First-principles data

At the DFT-r2SCAN level, α-Zn3P2 shows a lattice constant a of 8.033 Å, a lattice constant c of 11.32 Å, a density of 4.693 g/cm³ and a mean distance to the nearest neighbour of 2.342 Å. Experiment gives it a = 8.113, c = 11.473 Å (tetragonal) and a density of 4.55 g/cm³ (tetragonal D5_9 type).

According to SevenNet-l3i5+D3(BJ) (machine-learned potential), ordered Ba0.5Sr0.5ZrO3 in Imm2, no. 44 (-1% biaxial strain in the (010) plane) has an energy relative to the unstrained cell of 3.165 meV/atom and a mean in-plane stress, positive in tension of -3.519 GPa.

At the LAK level, ordered In0.5Sc0.25Al0.25N in Cm, no. 8 (on the lattice of In2GaAlN4) shows a mean electron mass of 0.24 electron masses.

At the DFT-PBE level, L12 Pd3Sn shows a volume of 16 Å³ per atom. In experiments on Pd3Sn (Pm-3m), the volume is 15.71 Å³/atom (diffraction).

According to DFT-PBE, YScBN3 in C2/m, no. 12 has a calculated band gap of 0.4 eV.

According to DFT-PBEsol, Cu in Fm-3m (remark: doubtful) has a longitudinal speed of sound in a polycrystal of 5.249 km/s, a transverse speed of sound in a polycrystal of 2.574 km/s and an elastic Debye temperature of 384.5 K. Experimentally, it has a longitudinal speed of sound of 5.01 km/s (298 K), a transverse speed of sound of 2325 m/s (298 K, annealed) and a Debye temperature of 310 K (fcc, 298 K).

At the r²SCAN+D4 level, Mg2Cd2ZnHgTe6 in P1, no. 1 (C2 order with 75% unlike pairs) (remark: doubtful: it includes the strain energy of another functional's geometry) shows an energy relative to the C2 order with 50% unlike pairs of 0.953 meV/atom.

According to DFT (LDA), KLaZr2O6 in Amm2 has a calculated band gap of 3.1 eV.

According to DFT-PBEsol, RuCoNi2Si8 in P2/m, no. 10 (-3% biaxial strain in the (001) plane) has a density of states within about 0.4 eV of the Fermi level of 0.258 states/eV per atom.

At the GFN1-xTB (tight binding) level, SnSi2 in I-4m2, no. 119 shows a volume of 25 Å³ per atom.

At the DFT (LDA) level, YSc6InN8 in C2/m (remark: doubtful: the gap is so narrow that the bands may be inverted) shows a mean electron mass of 0.23 electron masses.

According to DFT-PBE, BaWO4 in I41/a (at 6 GPa) has a calculated smallest direct gap of 4.759 eV.